Relaxed structures from a DFT study of Mn on Ti's site in PbTiO3 (P4mm)

They can include metastable forms and reference structures, such as a clean host or a free molecule. Learned potentials proposed many of the starting structures, and made any amorphous part.

A periodic cell (MnO36Pb12Ti11, charge +3), relaxed in DD-RSH-CAM with forces of up to 0.12 eV/Å left:
60
Lattice="7.6846 -3.8423 4.4826 3.8423 7.6846 -4.4826 -3.8423 7.6846 4.4826" pbc="T T T"
Pb 3.865 7.711 -4.298
O 3.866 5.794 -2.824
Ti 5.755 5.753 -2.323
O 1.973 1.924 -0.691
O 1.979 5.747 -0.635
O 5.763 5.772 -0.624
O 1.946 9.594 -0.625
Pb -0.001 11.539 0.146
Pb 0.017 3.822 0.165
Pb 3.812 3.813 0.212
Pb 7.685 3.841 0.18
Pb 3.795 7.632 0.201
Pb 7.741 7.638 0.218
Pb 0.007 7.671 0.151
Pb 3.787 11.577 0.198
O 1.918 0.124 1.634
O 0.114 1.916 1.637
O 3.719 1.921 1.623
O 1.918 3.717 1.631
O 0.02 9.604 1.63
O 5.729 0.013 1.677
O 7.673 1.936 1.707
O 5.725 3.832 1.677
O 9.632 3.855 1.687
O 0.01 5.732 1.661
O 3.816 5.736 1.666
O 7.698 5.751 1.705
O 1.925 7.663 1.718
O 5.748 7.687 1.704
O 3.839 9.604 1.696
O 1.923 11.55 1.71
Mn 1.921 1.92 2.102
Ti 5.786 1.92 2.143
Ti 9.632 1.918 2.134
Ti 5.746 5.766 2.147
Ti 1.898 5.773 2.152
Ti 9.613 5.751 2.157
Ti 1.918 9.61 2.152
Ti 5.752 9.608 2.207
O 1.941 1.92 3.604
O 5.788 -1.922 3.844
O 5.755 1.92 3.843
O -1.892 5.79 3.841
O 1.914 5.743 3.852
O 5.74 5.744 3.855
O 1.863 9.619 3.866
O 5.769 9.624 3.91
Pb 3.824 7.692 4.647
Pb 3.879 3.881 4.683
Pb -0.023 7.708 4.678
O 5.761 3.835 6.127
O -0.02 5.781 6.147
O 3.836 5.767 6.122
O 5.773 7.701 6.142
O 5.773 -0.02 6.162
O 3.828 1.905 6.157
O 1.906 3.834 6.166
Ti 5.763 1.927 6.612
Ti 1.921 5.756 6.613
Ti 5.791 5.778 6.58

A periodic cell (MnO36Pb12Ti11, charge +3, net moment 2 μB), relaxed in DD-RSH-CAM with forces of up to 0.14 eV/Å left:
60
Lattice="7.6846 -3.8423 4.4826 3.8423 7.6846 -4.4826 -3.8423 7.6846 4.4826" pbc="T T T"
Pb 3.81 7.653 -4.402
O 3.867 5.744 -2.947
Ti 5.685 5.671 -2.387
O 5.358 5.349 -0.673
O 2.305 5.538 -0.655
O 2.009 9.614 -0.673
O 2.018 1.989 -0.523
Pb -0.019 3.886 0.061
Pb 7.706 3.819 0.201
Pb -0.033 7.725 0.177
Pb 3.786 7.707 0.183
Pb 7.754 7.737 0.213
Pb 3.829 11.532 0.154
Pb 3.983 3.95 0.409
O 0.064 1.976 1.537
O 3.837 2.019 1.488
O 2.041 3.829 1.493
O 1.895 11.53 1.546
O 1.93 0.04 1.629
O -0.01 9.595 1.642
O 5.701 0.007 1.725
Mn 1.927 1.922 1.681
O 9.665 3.819 1.727
O 5.726 3.858 1.726
O 0.032 5.731 1.674
O 3.863 5.734 1.687
O 7.687 5.761 1.724
O 1.934 7.7 1.748
O 7.686 1.915 1.803
O 5.736 7.701 1.752
O 3.816 9.638 1.77
Ti 9.697 1.866 2.129
Ti 9.655 5.743 2.11
Ti 5.803 1.881 2.182
Ti 1.891 5.814 2.16
Ti 5.819 5.83 2.213
Ti 1.865 9.692 2.161
Ti 5.72 9.621 2.255
O 1.953 1.955 3.472
O -1.866 5.711 3.844
O 5.712 -1.911 3.908
O 5.675 1.892 3.883
O 1.903 5.731 3.857
O 5.775 5.784 3.918
O 1.649 9.99 3.85
O 5.739 9.604 3.959
Pb 7.667 7.651 4.501
Pb 0.008 7.622 4.614
Pb 3.858 3.874 4.707
Pb 3.858 7.629 4.718
O 5.748 0.002 6.114
O 5.775 7.657 6.147
O 3.82 1.914 6.203
O 1.923 3.837 6.237
O 5.788 3.86 6.209
O -0.061 5.722 6.236
O 3.851 5.781 6.247
Ti 5.769 1.908 6.625
Ti 1.87 5.742 6.689
Ti 5.785 5.784 6.695

A periodic cell (MnO36Pb12Ti11, charge +2, net moment 1 μB), relaxed in DD-RSH-CAM with forces of up to 0.32 eV/Å left:
60
Lattice="7.6846 -3.8423 4.4826 3.8423 7.6846 -4.4826 -3.8423 7.6846 4.4826" pbc="T T T"
Pb 3.788 7.635 -4.345
O 3.835 5.759 -2.803
Ti 5.767 5.792 -2.382
O 5.791 5.818 -0.677
O 1.945 5.82 -0.609
O 1.933 9.614 -0.644
O 1.925 1.921 -0.445
Pb -0.064 3.907 0.135
Pb 3.901 3.898 0.112
Pb 7.675 3.83 0.179
Pb -0.016 7.705 0.211
Pb 3.814 7.668 0.176
Pb 7.68 7.663 0.184
Pb -0.006 11.501 0.217
Pb 3.83 11.534 0.173
O 1.922 0.026 1.548
O 1.928 3.82 1.546
O 0.03 1.93 1.593
O 3.816 1.916 1.58
O 3.851 5.772 1.628
O 5.757 -0.012 1.692
Mn 1.925 1.923 1.675
O 7.674 1.922 1.707
O 9.602 3.85 1.693
O 5.755 3.853 1.675
O -0.009 5.758 1.685
O 7.684 5.778 1.677
O 1.931 7.684 1.684
O 5.76 7.704 1.688
O 3.862 9.603 1.689
O 1.927 11.521 1.684
O -0.02 9.596 1.777
Ti 5.744 1.925 2.131
Ti 1.925 5.733 2.107
Ti 5.763 5.772 2.147
Ti 9.616 5.763 2.134
Ti 9.602 1.929 2.168
Ti 1.948 9.606 2.17
Ti 5.758 9.599 2.223
Ti -1.913 9.611 2.288
O 1.941 1.927 3.489
O 5.731 1.936 3.838
O 1.964 5.7 3.812
O 5.717 -1.902 3.878
O -1.911 5.699 3.882
O 5.734 5.748 3.853
O 1.978 9.604 3.876
O 5.752 9.578 3.934
Pb 0.065 7.638 4.593
Pb 3.874 3.886 4.711
Pb 3.858 7.67 4.697
O 0.01 5.75 6.126
O 5.754 0.005 6.152
O 3.824 1.916 6.194
O 1.921 3.825 6.197
O 3.86 5.748 6.234
O 5.749 3.861 6.251
O 5.753 7.653 6.267
Ti 5.747 1.912 6.66
Ti 1.908 5.756 6.653

A periodic cell (MnO36Pb12Ti11, net moment 3 μB), relaxed in DD-RSH-CAM with forces of up to 0.16 eV/Å left:
60
Lattice="7.6846 -3.8423 4.4826 3.8423 7.6846 -4.4826 -3.8423 7.6846 4.4826" pbc="T T T"
Pb 3.846 7.688 -4.315
O 3.847 5.763 -2.79
Ti 5.772 5.767 -2.337
O 1.92 1.912 -0.622
O 1.926 5.763 -0.627
O 5.782 5.776 -0.633
O 1.934 9.616 -0.635
Pb 3.859 7.704 0.121
Pb 7.659 7.709 0.122
Pb 3.861 11.51 0.126
Pb -0.001 3.842 0.16
Pb 3.838 3.843 0.151
Pb 7.683 3.848 0.167
Pb -0.001 7.682 0.165
Pb 0.005 11.527 0.172
O 1.922 0.025 1.679
O 5.757 -0.001 1.69
O 0.028 1.921 1.68
O 3.816 1.919 1.676
O 7.678 1.921 1.701
O 1.924 3.815 1.673
O 5.757 3.84 1.683
O 9.607 3.847 1.693
O 0.003 5.759 1.68
O 3.841 5.76 1.671
O 7.686 5.761 1.689
O 1.922 7.685 1.682
O 5.761 7.698 1.671
O -0.001 9.602 1.689
O 3.853 9.603 1.675
O 1.922 11.527 1.689
Mn 1.924 1.922 1.995
Ti 5.751 1.922 2.147
Ti 9.605 1.92 2.149
Ti 1.93 5.759 2.134
Ti 5.763 5.768 2.137
Ti 9.609 5.772 2.142
Ti 1.926 9.604 2.15
Ti 5.762 9.605 2.179
O 1.935 1.923 3.755
O 1.938 5.75 3.838
O -1.92 5.762 3.848
O 5.76 5.772 3.84
O 5.766 -1.93 3.853
O 5.741 1.928 3.85
O 1.931 9.601 3.854
O 5.762 9.599 3.881
Pb 3.818 3.821 4.606
Pb -0.001 7.682 4.639
Pb 3.84 7.68 4.65
O 5.765 0.001 6.165
O 3.829 1.917 6.162
O 1.918 3.83 6.162
O 5.761 3.841 6.17
O 0 5.763 6.163
O 3.838 5.761 6.173
O 5.759 7.679 6.179
Ti 5.762 1.92 6.625
Ti 1.919 5.759 6.631
Ti 5.757 5.754 6.633

A periodic cell (MnO36Pb12Ti11, charge -1, net moment 4 μB), relaxed in DD-RSH-CAM with forces of up to 0.14 eV/Å left:
60
Lattice="7.6846 -3.8423 4.4826 3.8423 7.6846 -4.4826 -3.8423 7.6846 4.4826" pbc="T T T"
Pb 3.854 7.696 -4.319
O 3.844 5.76 -2.816
Ti 5.781 5.751 -2.347
O 1.921 1.915 -0.695
O 1.921 5.73 -0.655
O 5.768 5.768 -0.638
O 1.94 9.609 -0.642
Pb 3.93 7.774 0.111
Pb 7.594 7.768 0.11
Pb 3.92 11.447 0.113
Pb 0.009 11.541 0.139
Pb 0.008 3.825 0.175
Pb 3.817 3.839 0.175
Pb 7.693 3.852 0.153
Pb 0.009 7.68 0.153
O -0.002 9.606 1.644
O 1.918 -0.008 1.708
O 5.763 0.007 1.678
O -0.006 1.917 1.705
O 3.844 1.918 1.719
O 7.685 1.918 1.664
O 1.918 3.848 1.708
O 5.764 3.835 1.684
O 9.604 3.84 1.671
O 3.847 5.748 1.696
O 7.68 5.747 1.69
O 0.011 5.761 1.67
O 1.908 7.69 1.685
O 5.761 7.662 1.697
O 3.817 9.604 1.697
O 1.909 11.523 1.686
Mn 1.918 1.92 2.083
Ti 5.756 1.918 2.14
Ti 9.607 1.913 2.125
Ti 1.939 5.777 2.138
Ti 9.599 5.781 2.132
Ti 1.902 9.609 2.145
Ti 5.762 9.61 2.075
Ti 5.767 5.754 2.155
O 5.758 1.914 3.847
O -1.905 5.79 3.85
O 1.925 5.757 3.846
O 5.763 9.608 3.795
O 5.791 -1.921 3.857
O 5.778 5.764 3.86
O 1.895 9.608 3.854
O 1.921 1.917 4.138
Pb 3.743 3.747 4.576
Pb 3.844 7.686 4.618
Pb -0.028 7.689 4.656
O 5.776 3.832 6.144
O 3.831 5.776 6.145
O 5.764 7.689 6.117
O 5.775 0.007 6.18
O 3.863 1.918 6.177
O 1.919 3.865 6.175
O 0.007 5.773 6.181
Ti 5.778 1.928 6.626
Ti 5.744 5.745 6.566
Ti 1.927 5.775 6.633

A periodic cell (MnO36Pb12Ti11, charge -2, net moment 5 μB), relaxed in DD-RSH-CAM with forces of up to 0.10 eV/Å left:
60
Lattice="7.6846 -3.8423 4.4826 3.8423 7.6846 -4.4826 -3.8423 7.6846 4.4826" pbc="T T T"
Pb 3.868 7.717 -4.303
O 3.823 5.728 -2.827
Ti 5.771 5.743 -2.355
O 1.925 1.926 -0.697
O 1.907 5.769 -0.679
O 5.771 5.775 -0.637
O 1.939 9.601 -0.637
Pb 7.694 3.846 0.122
Pb 0.002 7.67 0.138
Pb 3.918 7.748 0.139
Pb 7.625 7.749 0.142
Pb -0.007 11.55 0.114
Pb 3.905 11.472 0.138
Pb 0.031 3.807 0.197
Pb 3.801 3.815 0.201
O 1.914 -0.124 1.631
O -0.122 1.915 1.629
O 3.962 1.922 1.646
O 7.689 1.906 1.627
O 1.921 3.969 1.64
O -0.01 9.604 1.639
O 1.909 11.511 1.648
O 5.79 -0.007 1.679
O 5.798 3.849 1.686
O 9.57 3.827 1.655
O -0.001 5.796 1.679
O 3.865 5.784 1.701
O 7.673 5.763 1.662
O 1.915 7.699 1.653
O 5.776 7.651 1.717
O 3.808 9.603 1.703
Ti 5.766 9.61 2.042
Ti 5.774 1.92 2.14
Ti 9.601 1.919 2.103
Ti 1.936 5.785 2.147
Ti 9.589 5.776 2.127
Ti 1.901 9.608 2.119
Ti 5.771 5.747 2.157
Mn 1.916 1.919 2.29
O 1.92 9.607 3.824
O 5.751 9.591 3.781
O 5.75 -1.909 3.85
O 5.761 1.927 3.86
O -1.899 5.747 3.851
O 1.932 5.752 3.864
O 5.786 5.751 3.868
O 1.928 1.914 4.315
Pb 3.771 3.769 4.621
Pb 3.84 7.689 4.6
Pb -0.045 7.716 4.68
O 5.765 3.841 6.147
O 3.838 5.759 6.144
O 5.749 7.679 6.107
O 5.746 0.02 6.176
O 3.878 1.931 6.199
O 1.927 3.874 6.196
O 0.016 5.735 6.171
Ti 5.784 1.922 6.63
Ti 1.921 5.781 6.63
Ti 5.748 5.753 6.562

A periodic cell (MnO36Pb12Ti11, charge -3), relaxed in DD-RSH-CAM with forces of up to 0.20 eV/Å left:
60
Lattice="7.6846 -3.8423 4.4826 3.8423 7.6846 -4.4826 -3.8423 7.6846 4.4826" pbc="T T T"
Pb 3.852 7.697 -4.22
O 3.799 5.7 -2.774
Ti 5.769 5.719 -2.332
O 1.904 1.902 -0.552
O 1.883 5.744 -0.619
O 5.773 5.733 -0.604
O 1.883 9.616 -0.606
Pb 3.995 7.844 0.015
Pb 7.592 7.76 0.061
Pb 3.88 11.457 0.08
Pb 7.691 3.832 0.151
Pb -0.041 7.688 0.179
Pb -0.036 11.511 0.161
Pb 0.024 3.8 0.281
Pb 3.795 3.813 0.259
O 7.663 5.766 1.631
O 1.9 7.714 1.636
O 5.78 7.678 1.644
O 3.82 9.603 1.644
O 1.909 11.491 1.641
O 1.901 -0.175 1.708
O 5.78 -0.036 1.711
O -0.172 1.894 1.709
O 3.995 1.923 1.73
O 7.692 1.875 1.65
O 5.809 3.848 1.708
O 9.542 3.796 1.699
O 1.933 3.998 1.718
O -0.021 5.798 1.699
O 3.874 5.8 1.69
O -0.031 9.613 1.694
Mn 1.913 1.909 1.848
Ti 5.768 9.608 2.036
Ti 1.945 5.806 2.135
Ti 5.767 5.762 2.122
Ti 9.565 5.782 2.144
Ti 1.898 9.591 2.113
Ti 5.778 1.904 2.171
Ti 9.584 1.893 2.163
O 5.802 5.809 3.831
O 1.938 9.588 3.82
O 5.753 9.582 3.761
O 5.747 -1.978 3.857
O 5.774 1.926 3.902
O -1.942 5.743 3.852
O 1.947 5.79 3.868
O 1.963 1.932 4.15
Pb 3.572 3.584 4.377
Pb 3.846 7.627 4.646
Pb -0.053 7.698 4.752
O 3.858 1.938 6.146
O 1.925 3.853 6.138
O 5.727 0.027 6.186
O 5.787 3.86 6.23
O 0.019 5.707 6.176
O 3.849 5.774 6.227
O 5.743 7.652 6.17
Ti 5.751 1.937 6.626
Ti 1.938 5.741 6.633
Ti 5.712 5.715 6.671

A periodic cell (MnO36Pb12Ti11, charge -3, net moment 6 μB), relaxed in DD-RSH-CAM with forces of up to 0.15 eV/Å left:
60
Lattice="7.6846 -3.8423 4.4826 3.8423 7.6846 -4.4826 -3.8423 7.6846 4.4826" pbc="T T T"
Pb 3.855 7.7 -4.296
O 3.828 5.732 -2.83
Ti 5.761 5.736 -2.343
O 1.938 1.933 -0.71
O 1.897 5.749 -0.722
O 5.753 5.754 -0.629
O 1.91 9.577 -0.638
Pb 7.718 3.809 0.1
Pb -0.011 7.662 0.123
Pb -0.046 11.569 0.092
Pb 0.032 3.784 0.198
Pb 3.775 3.788 0.199
Pb 3.891 7.721 0.189
Pb 7.614 7.741 0.187
Pb 3.891 11.472 0.192
O 1.9 -0.122 1.646
O -0.123 1.895 1.635
O 7.673 1.895 1.619
O 9.568 3.824 1.646
O 1.902 3.943 1.641
O 1.881 7.675 1.646
O -0.022 9.607 1.614
O 5.771 -0.002 1.666
O 3.937 1.914 1.654
O 5.783 3.823 1.667
O 7.676 5.73 1.662
O -0.003 5.771 1.655
O 3.832 5.758 1.696
O 5.763 7.563 1.69
O 3.72 9.586 1.682
O 1.89 11.519 1.657
Ti 5.764 1.911 2.133
Ti 9.599 1.911 2.054
Ti 5.765 5.718 2.144
Ti 1.914 5.77 2.148
Ti 9.579 5.766 2.128
Ti 1.874 9.607 2.113
Ti 5.753 9.596 2.107
Mn 1.897 1.905 2.329
O 5.77 1.922 3.848
O 1.895 9.597 3.824
O 5.75 -1.908 3.866
O -1.89 5.746 3.869
O 1.906 5.749 3.857
O 5.787 5.746 3.857
O 5.727 9.568 3.949
O 1.968 1.948 4.358
Pb 3.863 7.706 4.584
Pb 3.719 3.722 4.658
Pb -0.066 7.713 4.696
O 5.756 7.668 6.095
O 5.76 -0.004 6.189
O 3.954 1.927 6.201
O 5.796 3.841 6.169
O 1.921 3.951 6.195
O -0.004 5.754 6.187
O 3.846 5.784 6.17
Ti 5.791 1.913 6.641
Ti 5.74 5.737 6.55
Ti 1.923 5.794 6.637

A periodic cell (MnO36Pb12Ti11, charge +3, net moment 2 μB), relaxed in HSE06 with forces of up to 0.12 eV/Å left:
60
Lattice="7.6846 -3.8423 4.4826 3.8423 7.6846 -4.4826 -3.8423 7.6846 4.4826" pbc="T T T"
Pb 3.844 7.684 -4.369
O 3.888 5.732 -2.982
Ti 5.698 5.714 -2.346
O 2.223 2.181 -0.705
O 2.339 5.371 -0.702
O 5.419 5.406 -0.654
O 2.049 9.639 -0.652
Pb 0.062 3.831 0.06
Pb -0.016 7.684 0.121
Pb 7.701 3.826 0.194
Pb 3.818 7.702 0.165
Pb 7.733 7.706 0.2
Pb 3.929 11.481 0.255
Pb 3.851 3.839 0.368
O 0.032 9.629 1.489
O 1.937 11.525 1.515
O 0.072 1.958 1.605
O 1.981 3.796 1.596
O 0.051 5.718 1.621
O 5.698 0.017 1.729
O 3.769 1.977 1.725
O 5.679 3.819 1.69
O 9.685 3.811 1.723
O 3.817 5.683 1.677
O 7.672 5.726 1.715
O 5.713 7.679 1.723
O 1.905 0.049 1.814
O 7.688 1.906 1.79
O 1.921 7.704 1.804
O 3.816 9.652 1.753
Ti 9.718 1.834 2.077
Mn 1.88 1.938 2.056
Ti 9.666 5.752 2.119
Ti 1.815 9.689 2.133
Ti 5.789 1.891 2.224
Ti 1.879 5.806 2.2
Ti 5.776 5.781 2.18
Ti 5.755 9.602 2.218
O 1.7 2.157 3.757
O -1.819 5.733 3.818
O 1.462 10.024 3.833
O 5.748 -1.94 3.894
O 5.737 1.913 3.937
O 1.835 5.682 3.912
O 5.746 5.745 3.89
O 5.766 9.643 3.93
Pb 7.75 7.693 4.403
Pb 3.829 3.845 4.632
Pb -0.06 7.694 4.662
Pb 3.834 7.659 4.659
O 5.78 7.686 5.985
O 5.745 -0.017 6.118
O 3.828 1.914 6.192
O 1.915 3.836 6.188
O 5.832 3.862 6.174
O -0.038 5.707 6.211
O 3.854 5.804 6.214
Ti 5.823 5.808 6.55
Ti 5.802 1.914 6.588
Ti 1.911 5.772 6.661

A periodic cell (MnO36Pb12Ti11, charge +1, net moment 2 μB), relaxed in HSE06 with forces of up to 0.18 eV/Å left:
60
Lattice="7.6846 -3.8423 4.4826 3.8423 7.6846 -4.4826 -3.8423 7.6846 4.4826" pbc="T T T"
Pb 3.819 7.663 -4.361
O 3.841 5.757 -2.798
Ti 5.766 5.785 -2.36
O 1.954 5.836 -0.599
O 5.781 5.814 -0.645
O 1.952 9.606 -0.629
O 1.919 1.914 -0.479
Pb -0.032 3.874 0.114
Pb 3.872 3.872 0.083
Pb 7.69 7.674 0.128
Pb 3.831 11.53 0.129
Pb 7.678 3.84 0.152
Pb -0.014 7.698 0.162
Pb 3.845 7.696 0.164
Pb -0.007 11.509 0.19
O 1.919 0.035 1.61
O 0.038 1.927 1.617
O 3.805 1.916 1.608
O 1.931 3.813 1.606
O 3.848 5.783 1.611
O 5.756 -0.006 1.698
O 7.677 1.924 1.728
O 5.745 3.848 1.657
O 9.613 3.852 1.68
O 0 5.77 1.687
O 7.685 5.767 1.702
O 1.948 7.689 1.662
O 5.759 7.703 1.688
O 3.866 9.605 1.684
O 1.921 11.521 1.701
Mn 1.925 1.923 1.809
O -0.017 9.584 1.762
Ti 5.744 1.935 2.136
Ti 1.932 5.743 2.109
Ti 5.763 5.763 2.142
Ti 9.615 5.764 2.138
Ti 9.602 1.942 2.164
Ti -1.917 9.607 2.249
Ti 1.944 9.603 2.168
Ti 5.764 9.595 2.225
O 1.922 1.914 3.54
O 1.972 5.727 3.824
O 5.73 -1.912 3.886
O 5.712 1.957 3.851
O -1.921 5.718 3.886
O 5.716 5.729 3.856
O 1.969 9.586 3.883
O 5.752 9.573 3.941
Pb 0.045 7.66 4.592
Pb 3.849 3.854 4.683
Pb 3.851 7.668 4.663
O 0.001 5.761 6.147
O 5.77 0.003 6.155
O 3.825 1.916 6.19
O 1.917 3.824 6.192
O 5.735 3.849 6.211
O 3.847 5.736 6.214
O 5.754 7.659 6.264
Ti 5.755 1.906 6.65
Ti 1.906 5.757 6.652

A periodic cell (MnO36Pb12Ti11, charge +1, net moment 2 μB), relaxed in DD-RSH-CAM with forces of up to 0.21 eV/Å left:
60
Lattice="7.6846 -3.8423 4.4826 3.8423 7.6846 -4.4826 -3.8423 7.6846 4.4826" pbc="T T T"
Pb 3.795 7.643 -4.358
O 3.837 5.759 -2.798
Ti 5.765 5.782 -2.37
O 5.779 5.804 -0.669
O 1.945 5.833 -0.61
O 1.953 9.609 -0.648
O 1.923 1.918 -0.443
Pb -0.057 3.896 0.114
Pb 3.899 3.895 0.097
Pb 7.679 3.837 0.165
Pb -0.019 7.704 0.187
Pb 3.818 7.676 0.172
Pb 7.693 7.669 0.155
Pb -0.014 11.505 0.204
Pb 3.825 11.528 0.153
O 1.918 0.031 1.587
O 0.026 1.926 1.58
O 3.82 1.92 1.568
O 1.931 3.818 1.583
O 3.849 5.777 1.631
O 5.757 -0.011 1.693
Mn 1.926 1.924 1.687
O 7.675 1.922 1.721
O 9.609 3.849 1.686
O 5.753 3.854 1.667
O -0.008 5.766 1.687
O 7.687 5.77 1.7
O 1.941 7.684 1.668
O 5.76 7.701 1.708
O 3.865 9.604 1.696
O 1.923 11.522 1.691
O -0.021 9.589 1.781
Ti 5.739 1.93 2.125
Ti 1.925 5.743 2.107
Ti 5.766 5.772 2.149
Ti 9.62 5.763 2.13
Ti 9.599 1.937 2.166
Ti 1.948 9.603 2.168
Ti 5.763 9.596 2.23
Ti -1.914 9.609 2.283
O 1.932 1.926 3.496
O 5.71 1.951 3.831
O 1.96 5.728 3.809
O 5.716 -1.905 3.879
O -1.915 5.706 3.881
O 5.729 5.732 3.856
O 1.976 9.59 3.868
O 5.752 9.573 3.938
Pb 0.067 7.639 4.593
Pb 3.878 3.877 4.709
Pb 3.854 7.667 4.687
O 0.003 5.759 6.145
O 5.763 0.006 6.152
O 3.826 1.915 6.202
O 1.917 3.826 6.209
O 5.744 3.86 6.236
O 3.86 5.744 6.241
O 5.758 7.652 6.279
Ti 5.749 1.907 6.66
Ti 1.906 5.749 6.659
